| crystal | space group | system | theory | remark | result | observed |
|---|---|---|---|---|---|---|
| inverse perovskite PbBa3O | - | - | LAK | - | formation energy per atom -1.57 eV/atom | - |
| cubic AlGa2Zr | Fm-3m | - | GGA-PBEsol | doubtful: the cell is unstable against strain in DFT | C11 21.38 GPa; C12 125.3 GPa; C44 -54.86 GPa | - |
| tetragonal InBN2 | P-4m2 | - | GGA-PBEsol | doubtful | one-third of the trace of the high-frequency dielectric tensor 8.664; static refractive index n(0) averaged over directions 2.943 | - |
| zinc-blende gallium monophosphide | - | under 1 GPa | RPBE | - | CBM effective mass 0.10 m_e | GaP (F-43m): electron mass 0.25 m_e (n-type, cyclotron mass, B along [100], pulsed-field cyclotron resonance) |
| β-sodium azide | - | under uniaxial strain of +3% in the [11-20] direction | GGA-PBEsol | - | min. optical phonon freq. at Γ (imag. as negative) 122.1 cm-1 | - |
| trigonal GaCaGeH | P3m1 | - | r²SCAN | - | calculated VBM–CBM gap 0.67 eV | - |
| ZnOsO4 | P2/c | - | r²SCAN | - | mean atomic volume 10.9 Å³/atom | - |
| wurtzite boron monophosphide | P63mc | - | GGA-PBEsol | - | mean atomic volume 11.5 Å³/atom | BP (F-43m): volume 11.77 Å³/atom (diffraction) |